Benchmark for LiPdGaF6 (P-31c)

### Lattice constant c
| source | value | notes |
|---|---|---|
| r2SCAN meta-GGA | 9.166 Å | calculated |
| expt. | 9.237 Å | single crystal, single-crystal four-circle diffractometry |

### Lattice constant a
| source | value | notes |
|---|---|---|
| r2SCAN meta-GGA | 5.066 Å | calculated |
| expt. | 5.057 Å | single crystal, single-crystal four-circle diffractometry |